Simulation summary

tetragonal BiYNa (I4/mmm), -1.5% biaxial strain in the (001) plane by revPBE → atomic volume 29.8 Å^3/atom
wurtzite AlN by GGA-PBE → bulk modulus B0 194 GPa [lab value: bulk modulus = 207.9 GPa (wurtzite)]
trigonal AlGaInP₃ (P3m1), +3% biaxial strain in the (0001) plane by r²SCAN → calculated Eg 1.21 eV
tetragonal GeSn₃ (P4̄m2) by PET-MAD-S 1.6 (machine-learned potential) → formation enthalpy 0.03 eV atom⁻¹
NbW2Si6 (C222), +3% uniaxial strain along [100], other dimensions held by PET-OMAD-S (machine-learned potential) → strain-induced change in total energy 12.90 meV/atom, uniaxial stress (tension positive) 9.701 GPa
monoclinic AlGa₂As₂Sb (Cm) by GGA-PBE → hole eff. mass (directional harmonic avg.) 0.068 m_0
rock-salt ZrN (Fm-3m) by LDA → density of states within about 0.2 eV of the Fermi energy 0.323 states/eV per atom, avg. Fermi velocity vF 10.45 10⁵ m/s
CuPbAs (P42/mmc) by r²SCAN → atomic volume 26.7 Å^3/atom
tetragonal Zr₂SrBaO₆ (P4/mmm), +2% biaxial strain in the (001) plane by r²SCAN → atomic volume 15.0 Å^3/atom
ZrCuSi2 (P4/nmm), -3% biaxial strain in the (001) plane by PET-MAD-S 1.6 (machine-learned potential) (remark: without LO-TO splitting) → top zone-centre optical mode 386 cm^-1
Mg4Se3Te (P3m1) by GGA-PBE → atomic volume 28.6 Å^3/atom
La2VCrO6 (P4/mmm) by GGA-PBE → formation enthalpy -2.80 eV atom⁻¹
tetragonal Hf₂ScKO₆ (P4/mmm) by GGA-PBE → calculated Eg 1.74 eV
trigonal In₂AgAu₆Pd (P3m1) by r2SCAN+SOC (remark: doubtful) → density of states within about 0.2 eV of the Fermi energy 0.332 states/eV per atom
triclinic GaInSc₈N₁₀ (P1̄) by MACE-MPA-0 (machine-learned potential) → formation enthalpy -1.52 eV atom⁻¹
monoclinic CdMgCl₄ (P2/m) by HSE06@PBE → calculated Eg 5.16 eV
body-centered cubic Sr by GGA-PBEsol → atomic volume 50.9 Å^3/atom [lab value: Sr (Fm-3m): volume = 56.32 Å³/atom (diffraction)]
InGaBAs3 (P3m1) by GGA-PBEsol → theoretical density 5.450 g/cc, avg. NN distance rNN 2.299 angstrom, cell parameter a 3.892 angstrom, c 9.758 angstrom, mean first-shell distance ⟨R⟩ for the As site 2.370 angstrom
tetragonal CdBaSbF (P4/nmm), on the lattice of BaCdAsF by HSE06@PBE → calculated Eg^dir 0.925 eV
Sr2ZrVO6 (P4/mmm), +1.5% biaxial strain in the (001) plane by GGA-PBE → net magnetic moment μ 0.10 μ_B/atom
YCoNb2O8 (P2/c) by PBE+U → atomic volume 12.3 Å^3/atom
cubic AgNa₃O (Pm3̄m), -2.4% biaxial strain in the (001) plane by LDA → lowest ω_opt(Γ) (< 0 if imaginary) 92.43 cm^-1
cubic BaF₂ (Fm3̄m), on the lattice of SrF2 by GGA-PBE → mean electronic dielectric constant ε∞ 2.576, n_avg (long-wavelength limit, mean over directions) 1.605, birefringence (ne − no) 0.000 [lab value: unstrained BaF2 (cubic, Fm-3m): refractive index = 1.475 (at 589 nm); unstrained BaF2 (fluorite, Fm-3m): electronic permittivity = 2.157 (80 K)]
rhombohedral WPtCu₂O₆ (R3̄), on the lattice of Cu2NiWO6 by GGA-PBEsol → average Pt-site bond length (6 nearest neighbors) 1.995 angstrom